SrCl2 (P-3m1, No. 164) by r2SCAN+D3(BJ) (remark: doubtful: two programs disagree under rev-vdW-DF2) -> theoretical energy gap 5.78 eV; vs measured: SrCl2 (Fm-3m): band gap = 7.5 eV (Cl K and L2)